| crystal | symmetry | method | remark | net magnetization [μB per atom] | expt. |
|---|---|---|---|---|---|
| Na3ZnMnO5 | P1, #1 | DFT (PBEsol) | - | 0.00 | - |
| NaFeO2 | Cmc21 | r2SCAN+U | - | 0.00 | NaFeO2 (R-3m): saturation moment per atom = 1.25 μB (in a saturating field, pulsed-field magnetization to 25 T) |
| VO | Pmmn | DFT (PBE) | - | 0.00 | - |
| PtO2 (platinic oxide) | Pbcn, #60 | HSE06+D3 | - | 0.00 | - |
| Ce3U2O10 | C2/m | r2SCAN+U | - | 0.27 | - |
| GdAgAl | P-62m, #189 | DFT (r2SCAN) | - | 2.57 | - |
| CeSF (cerium fluorosulfide) | P4/nmm, #129 | DFT (PBE) | - | 0.00 | - |
| LaBiCu2S4 | Pc | DFT (PBE) | - | 0.00 | - |
| MnFe2S4 | I-4, #82 | DFT (PBE) | - | 0.71 | - |
| BaMnO3 | P-6m2 | DFT (r2SCAN) | - | 0.00 | - |
| HfMn5Ni | I4mm, #107 | DFT (r2SCAN) | - | 0.66 | - |
| RbAuI2Br | C2/m, #12 | r2SCAN+rVV10 | - | 0.00 | - |
| Li2NiO2F | Immm, #71 | r2SCAN+U | - | 0.00 | - |
| TiOF2 (titanyl fluoride) | P4mm, #99 | r2SCAN+rVV10 | - | 0.00 | - |
| Ti5MoSb2 | P-4m2, #115 | DFT (r2SCAN) | - | 0.47 | - |
| LuTaIr2 | Fm-3m, #225 | DFT (r2SCAN) | - | 0.00 | - |
| TiMnAs | P4/nmm, #129 | DFT (r2SCAN) | - | 0.63 | - |
| Mn4TaS8 | R3m | DFT (r2SCAN) | the magnetic order is undecided | 0.67 | - |
| Zr5Sn3P | P63/mcm, #193 | DFT (LDA) | - | 0.00 | - |
| CsCl-type nickel beryllide | - | DFT (PBEsol) | - | 0.00 | - |
| Mg2PdPt | P4/mmm, #123 | DFT (r2SCAN) | - | 0.00 | - |
| ZrCu2P2 | P-3m1, #164 | DFT (r2SCAN) | - | 0.00 | - |
| Li2Ni3F8 | R-3m, #166 | r2SCAN+U | the magnetic order is undecided | 0.46 | - |
| Ra2YInO5 | P4/nmm, #129 | DFT (r2SCAN) | - | 0.00 | - |